Formula	Symmetry	System	experiment	Method	Remark	Result
Ga2Ni6Y3	Im-3m	-	-	r2SCAN	-	ρ 7.27 g/cm^3; formation energy with respect to competing phases -12 meV/atom; cohesive energy 4.69 eV/atom; density of states at the Fermi energy 0.64 per eV per atom
IrFe15	Pm-3m	double counting: fixed, kelvin: 600	-	r2SCAN+DMFT at 600 K with a fixed double counting	-	magnetic-ion character at the poorer band edge in DMFT, set to 0 if gapless or if a wide band determines the gap 0.00 %
HfZr16Si7	I422	-	-	r2SCAN	-	enthalpy of formation -0.67 eV/atom
Rh5BaAs3	Cmcm	-	-	r2SCAN	-	magnetization M 0.00 μB per atom
Cu2TiZr3	Fd-3m	-	-	r2SCAN	-	mean atomic volume 18.1 Å³/atom
1T-TiSe2	P-3m1	-	-	optB88-vdW	-	enthalpy of formation -1.17 eV/atom
(101) åkermanite-type MnBa2Ge2O7 surface	-	-	-	r2SCAN	-	specific surface energy 0.79 J/m2
(0001) AlNiZr surface	P-62m	-	-	RPA, on RPBE's structures	-	adsorption energy of CO in the random phase approximation -2.98 eV
GaRhLi2	F-43m	-	volume 13.72 Å³/atom (diffraction)	PBEsol	-	mean atomic volume 12.9 Å³/atom
RhNi15Sr16O48	Cm	-	-	r2SCAN+U	the magnetic order is undecided	magnetization M 0.01 μB per atom
WThSi2	Pnma	-	-	LDA	-	magnetization M 0.00 μB per atom
InB3O6	Ibam	-	-	r2SCAN	-	enthalpy of formation -2.32 eV/atom
Co2U3Si7	Cmmm	-	-	r2SCAN	-	maximum atomic magnetic moment μ_max 2.16 μ_B; μ_0M 0.00 T; modulus of the electron spin polarization P(E_F) 0.00 %; energy by which FM order is favored over the best competing order -47 meV per magnetic atom
Ba8Pt5	Amm2	-	-	r2SCAN	-	G 13 GPa; tensile modulus 34 GPa
La4P2I3	P-3m1	-	-	r2SCAN+D4	-	ρ 5.47 g/cm^3; formation energy with respect to competing phases 8 meV/atom; density of states at the Fermi energy 0.38 per eV per atom
Sr2La8TiSi5O26	P1	(100) surface	-	r2SCAN	-	specific surface energy 0.93 J/m2
Al4SnO7	Pmn21	-	-	HSE06	-	magnetization M 0.00 μB per atom
calcite-type GaBO3	-	-	-	a search for surface states (r2SCAN)	-	theoretical surface electronic gap from a semilocal exchange-correlation functional 4.00 eV
(10-17) Sn4Sb2P surface	R-3m	-	-	r2SCAN+rVV10	-	WF 4.23 eV
MgFe2O9As2	Pnma	-	-	r2SCAN+U	-	enthalpy of formation -1.74 eV/atom
NO2AsF6	C2/m	Mo_As	-	the study of a defect (r2SCAN+rVV10, against HSE06's band edges)	-	defect formation enthalpy at mid-gap E_F under the growth conditions most favourable to the defect 1.63 eV
TcHg4Cu8Si3Te8Se8	C2	-	-	r2SCAN+rVV10	-	enthalpy of formation -0.18 eV/atom
(21-30) Mo3RbTe3 surface	P63/m	-	-	r2SCAN+rVV10	-	WF 3.59 eV
Zn16W7MoO32	C2	-	-	r2SCAN+U	-	G 45 GPa; tensile modulus 116 GPa
V15ZrP64	C2	-	-	HSE06	-	theoretical band gap E_g 0.41 eV
Ti2ON	P4/mmm	-	-	r2SCAN	the magnetic order is undecided	maximum atomic magnetic moment μ_max 0.34 μ_B; μ_0M 0.00 T; modulus of the electron spin polarization P(E_F) 0.00 %; energy by which FM order is favored over the best competing order -2.3 meV per magnetic atom
Pt10Zr7	Cmce	He_i	-	r2SCAN	-	single-atom helium binding energy in the host -2.53 eV; relaxation volume Ω_rel of an interstitial helium atom 6.2 Å^3; net spin moment change of the simulation cell after inserting one helium atom 0.00 μ_B
Zr2F	P-3m1	-	-	r2SCAN	-	enthalpy of formation -1.29 eV/atom
(001) HgMgS2 surface	P-4m2	another cut	-	r2SCAN+rVV10	may be polar	specific surface energy 1.70 J/m2
Bi2ZnBa	I4/mmm	-	-	r2SCAN	-	magnetization M 0.00 μB per atom
SrAlSiN3	P21	(001) surface	-	HSE06, as a correction to r2SCAN+rVV10	about 0.3 eV more on a face of like energy	HSE06 depth of the valence band maximum below the vacuum level 3.62 eV; depth of the HSE06 conduction band edge below the vacuum level at the most stable surface -1.01 eV
(001) Ba2ZnP2O8 surface	C2/m	-	-	r2SCAN	-	electron affinity at the semilocal level 1.79 eV; semilocal ionization energy 5.96 eV